Simulation summary

Q: What does r²SCAN give for T2-MgAl2C2 in P-3m1?
A: The shear modulus is 100.7 GPa and the E-modulus is 245 GPa.

Task: estimate the r2SCAN+U result for spinel Co3O4.
Answer: shear modulus 88.8 GPa and E-modulus 235 GPa
As measured, it has a shear modulus of 83.7 GPa (polycrystal, 295 K, resonant ultrasound spectroscopy) and a Young's modulus of 219 GPa (polycrystal, 295 K, resonant ultrasound spectroscopy).

Q: What does r²SCAN give for orthorhombic Sc3RuC4 in #71?
A: The shear modulus is 121 GPa and the E-modulus is 300 GPa.

Task: estimate the r²SCAN result for monoclinic NiMnO2(OH)2 in #14.
Answer: shear modulus 111 GPa and E-modulus 277 GPa

Q: What does r²SCAN give for orthorhombic Li2Y3CuSn3 in #38?
A: The shear modulus is 43.7 GPa and the E-modulus is 106 GPa.

Q: What does r2SCAN+rVV10 give for orthorhombic Tl3SbTeSe2 in #19?
A: The shear modulus is 10 GPa and the E-modulus is 26 GPa.

Task: estimate the r²SCAN result for YbZnPb in P63mc.
Answer: shear modulus 33.7 GPa and E-modulus 83 GPa

Q: What does r²SCAN give for LaAg2 in P6/mmm?
A: The shear modulus is 16 GPa and the E-modulus is 44 GPa.

Q: What does r²SCAN give for La2Al2Si in Cmcm?
A: The shear modulus is 47 GPa and the E-modulus is 114 GPa.

Q: What does r2SCAN+rVV10 give for orthorhombic PdPt3Se4 in #65?
A: The shear modulus is 20.6 GPa and the E-modulus is 58.4 GPa.

Q: What does r²SCAN give for orthorhombic HfFe4Si2 in #58?
A: The shear modulus is 82.5 GPa and the E-modulus is 212 GPa.

Q: What does GGA-PBE give for hexagonal ZrOs2 in #194?
A: The shear modulus is 93 GPa and the E-modulus is 251 GPa.

Q: What does GGA-PBE give for hexagonal Mg3Pd in #194?
A: The shear modulus is 18 GPa and the E-modulus is 50 GPa.

Task: estimate the r²SCAN result for cubic V4Os3Si in #229 (without spin polarization).
Answer: shear modulus 36 GPa and E-modulus 102 GPa

Q: What does r²SCAN give for cubic MnCoRuSi in #216?
A: The shear modulus is 116 GPa and the E-modulus is 299 GPa.

Task: estimate the r²SCAN result for hexagonal Tb3NiAl5 in #189.
Answer: shear modulus 59 GPa and E-modulus 142 GPa